Compound & Space group & System & measured & Theory & Remark & Result \\
\hline
Ti$_{2}$InC & P6$_{3}$/mmc & - & a = 3.134, c = 14.077 Å (polycrystal, X-ray diffraction) & r2SCAN meta-GGA & - & cell length a 3.135 Å; c 14.14 Å \\
TiSnS4 & P3m1 & neutral S interstitial, 24-atom cell, from the pure elements & - & PBE+D3(BJ) & - & defect formation energy 0.59 eV \\
CoIr2Al3 & P-3m1 & - & - & SCAN & doubtful: it includes the strain energy of another functional's geometry & mixing energy relative to CoAl and IrAl in the Pm$\bar{3}$m structure -16.56 meV per atom \\
β-Si3N4 & P63/m & (0001) surface, 4.4 Å film & Si3N4 (phase not stated): mean surface energy = 1.8 J/m² (powder, clean, not oxidised) & DFT (PBE) & doubtful: it includes the strain energy of another functional's geometry & surface energy per unit area 2.79 J/m² \\
tetragonal hafnium dioxide(100) slab & - & 9.0-Å-thick slab & - & rVV10 & - & ionization potential (IP) 5.26 eV \\
WMoSSe3 & Cm & sheet, 2 layers & - & MACE-MPA-0+D3(BJ) (machine-learned potential) & - & cleavage energy 0.50 J/m² \\
KHg$_{2}$ & Imma & - & formation enthalpy = -20 kcal/mol (298 K) & DFT-LDA & doubtful: it includes the strain energy of another functional's geometry & formation energy from the elements -0.28 eV atom⁻¹ \\
In$_{2}$AlSb$_{3}$ & P3m1 & - & - & DFT-LDA & - & cell length a 4.469 Å; c 10.91 Å; density 5.472 g/cm3; average distance from each atom to its closest neighbor 2.705 Å; separation of the closest pair of atoms 2.633 Å \\
strontium magnesium tetrafluoride(010) slab & Cmc2$_{1}$ & 14.7-Å-thick slab & - & DFT-LDA & - & ionization potential (IP) 7.96 eV \\
wurtzite aluminium arsenide & - & - & AlAs (F-43m): volume = 22.67 Å³/atom (diffraction) & GFN1-xTB (tight binding) & - & average volume per atom 21.7 A^3/atom \\
Hf4NiP & P4/mcc & - & - & DFT (PBEsol) & - & N(E) within ~0.4 eV of E$_{F}$ 0.814 states/eV per atom \\
NbSSe & P-3m1 & sheet, 1 layer & - & optB88-vdW & doubtful & electron work function 6.06 eV \\
LiOH & P4/nmm & sheet, 4 layers & - & HSE06@PBE & - & electron affinity χ 0.83 eV \\
SnSi$_{2}$CGe$_{2}$(010) slab & Cm & 7.4-Å-thick slab & - & r²SCAN+D3(BJ) & - & electron affinity χ 4.38 eV \\
hexagonal trisodium antimonide & P6$_{3}$/mmc & - & a = 5.36, c = 9.5 Å (α, hexagonal), density = 2.67 g/cm³ (hexagonal, calculated density) & r2SCAN meta-GGA & - & cell length a 5.321 Å; c 9.473 Å; density 2.727 g/cm3; average distance from each atom to its closest neighbor 3.111 Å; separation of the closest pair of atoms 3.072 Å \\
In$_{2}$AsSb & P3m1 & neutral interstitial Cu atom, supercell size: 36 atoms, reference: pure elements & - & DFT (PBEsol) & doubtful & defect formation energy 1.10 eV \\
SiC$_{3}$ & Imm2 & - & - & DFT (PBEsol) & - & bulk modulus B 287 GPa \\
Ba$_{2}$AgAuBi$_{2}$(11$\bar{2}$0) slab & P$\bar{6}$m2 & 5.0-Å-thick slab & - & DFT (PBE) & - & electron affinity χ 2.86 eV \\
Mg$_{6}$SiSnGe & Imm2 & - & - & DFT (PBEsol) & - & aggregate shear-wave velocity V$_{S}$ 3.619 km/s; Debye temperature from elastic wave velocities 420.2 K \\
NbWMo$_{2}$S$_{8}$ & Pm & sheet, 1L & - & RPBE & doubtful: it includes the strain energy of another functional's geometry & formation energy from the elements -0.87 eV atom⁻¹ \\
InAl2P3 & P3m1 & (11-20) surface, 8.0 Å film & - & PBEsol+D3(BJ) & - & electron affinity χ 4.10 eV \\
aluminium nitride & - & (001) film, about 10 Å thick, with scandium in place of the outermost aluminum & - & DFT (PBEsol) & - & ionization potential (IP) 2.50 eV \\
Zr3Si2 & P4/mbm & (100) surface, 10.7 Å film & - & DFT (PBE) & - & surface energy per unit area 2.24 J/m² \\
B$_{4}$N$_{3}$P(010) slab & Cm & 5.4-Å-thick slab & - & HSE06@PBE & - & calculated E$_{g}$^dir 3.830 eV \\
nickel trialuminide & R$\bar{3}$m & - & - & DFT-LDA & - & N(E) within ~0.4 eV of E$_{F}$ 0.351 states/eV per atom \\
Cu3Au-type Ni$_{3}$Pt & - & - & a = 3.65 Å (L1_2) & DFT (PBE) & - & cell length a 3.654 Å; density 12.63 g/cm3; average distance from each atom to its closest neighbor 2.584 Å; separation of the closest pair of atoms 2.584 Å \\
Cd$_{2}$SeTe & R3m & - & - & r²SCANh & - & calculated widest gap in the density of states around E$_{F}$ 1.224 eV; calculated gap between the highest occupied and lowest unoccupied levels 1.224 eV \\
Zn2SiO4 & Pbam & (010) surface, 4.7 Å film & - & DFT (PBE) & doubtful: it includes the strain energy of another functional's geometry & surface energy per unit area 1.00 J/m² \\
Ge$_{3}$Sn$_{3}$N$_{8}$ & P$\bar{6}$ & - & - & DFT (PBE) & doubtful & hole conductivity effective mass (directional harmonic mean) 1.918 m_e \\
double perovskite MgLa$_{2}$TiO$_{6}$(010) slab & - & 5.6-Å-thick slab & - & DFT (PBEsol) & - & average distance from each atom to its closest neighbor 1.990 Å; slab thickness between the outermost nuclei 4.756 Å; separation of the closest pair of atoms 1.822 Å \\
ilmenite nickel titanium oxide(0001) slab & R$\bar{3}$ & 9.2-Å-thick slab & - & DFT (PBE) & - & surface energy per unit area 0.74 J/m² \\
double perovskite strontium magnesium tungstate(100) slab & I4/m & 5.6-Å-thick slab & - & DFT (PBEsol) & - & average distance from each atom to its closest neighbor 1.951 Å; slab thickness between the outermost nuclei 5.145 Å; separation of the closest pair of atoms 1.792 Å \\